Simulation summary

Crystal; Space group; System; Functional; Result; expt.
BO₂Rb; R-3c, #167; -; r2SCAN; atomisation energy per atom 5.60 eV atom⁻¹; -
CdEuGeSe₄; Ama2, #40; -; HSE06+D3; spin moment per Eu atom 6.92 Bohr magnetons; -
β-Ga₂O₃; -; geometry: r2SCAN; PBE0; theoretical VBM–CBM gap 4.90 eV; band gap 4.6 eV (β)
MnP-type IrSi; Pnma; -; HSEsol; "cell length a 5.536 angstrom; b-axis length 3.119 angstrom; unit cell dimension c 6.331 angstrom"; a = 5.558, b = 3.211, c = 6.273 Å (diffraction, on the paper's own axes)